Calculated properties

tetragonal Zr₂Ni(101) surface (space group I4/mcm), 6.0 Å thick layer | DFT-PBEsol | mean nearest-neighbour distance 2.584 Å | film thickness t from the outermost nuclear positions 4.514 Å | minimum atomic pair distance r_min 2.537 Å
AlBSb2 (space group P3m1), Sn substituting for Sb (next to 1 Al and 3 B), 1 in 18 | PET-OMat-S (machine-learned potential) | substitution energy E_sub 0.03 eV
cubic Al₃BN₄ (space group P-43m) | DFT-PBE | static dielectric constant 10.0
CaZn2Sb2 (space group P-3m1), (11-20) surface, 6.7 Å film | DFT-PBEsol (remark: doubtful: it includes the strain energy of another functional's geometry) | γ_surf 0.66 J/m^2
monoclinic BiSbSeTe₂ (space group P2/m) | rev-vdW-DF2 | G_Hill 19.31 GPa | isotropic Young's modulus in the Voigt–Reuss–Hill (VRH) scheme 48.18 GPa | Poisson's ratio νH in the Hill approximation 0.248
Y2BiSb (space group P4/mmm) | DFT-PBE | G_Hill 33.80 GPa | isotropic Young's modulus in the Voigt–Reuss–Hill (VRH) scheme 84.72 GPa | ΔH_mix relative to YBi (Fm-3m) and YSb (Fm-3m) 4.909 meV atom⁻¹ | Poisson's ratio νH in the Hill approximation 0.253 | longitudinal acoustic velocity (polycrystalline average) 3.861 km s⁻¹ | vt (polycrystal) 2.220 km s⁻¹
tetragonal ordered AlAs₀.₅P₀.₅ (space group P-4m2), neutral As vacancy (V_As), calculated in a cell of 32 atoms | DFT-PBEsol | total magnetic moment per cell 0.926 Bohr magnetons | maximum atom-resolved spin moment 0.043 Bohr magnetons
MoTe2 (space group P21/m), sheet, 1 layer | rev-vdW-DF2 (remark: doubtful: it includes the strain energy of another functional's geometry) | heat of formation -0.16 eV atom⁻¹
orthorhombic CoNiSi(100) surface (space group Pmn2₁), 3.7 Å thick layer | PET-OMat-S (machine-learned potential) | γ_surf 2.06 J/m^2
ε-indium monoselenide, 2D sheet, 2-layer slab | HSE06@PBE | calculated band-gap energy 1.68 eV; vs experiment: InSe (P-6m2): optical gap = 1.9 eV (film, 2 layers, 300 K, photoluminescence)
Janus SnSSe (space group P3m1), sheet, 1 layer | PBE+D3(BJ) | mean nearest-neighbour distance 2.641 Å | thickness between the outermost atoms 3.085 Å | lattice parameter along the a axis 3.744 Å
monoclinic NiPtAs₄ (space group P2₁/c) | DFT-PBEsol | Pt–neighbour distance averaged over the 6 closest atoms 2.485 Å | Ni–neighbour distance averaged over the 6 closest atoms 2.387 Å
rhombohedral Bi₂SSeTe (space group R3m), 2D sheet, 2-layer slab | PBE+D3(BJ) (remark: doubtful) | electron affinity 5.29 eV
α-cesium chloride(110) surface (space group Pm-3m), 11.2 Å thick layer | PBE+D4 | electron affinity 1.03 eV
rhombohedral HfNbC₂ (space group R-3m) | MS2 | density of states within about 0.4 eV of the Fermi energy 0.297 states/eV per atom
monoclinic SnPb₂Se₂Te (space group C2/m) | DFT-PBEsol | lattice parameter along the a axis 7.516 Å | unit-cell edge length b 13.09 Å | cell length c 4.336 Å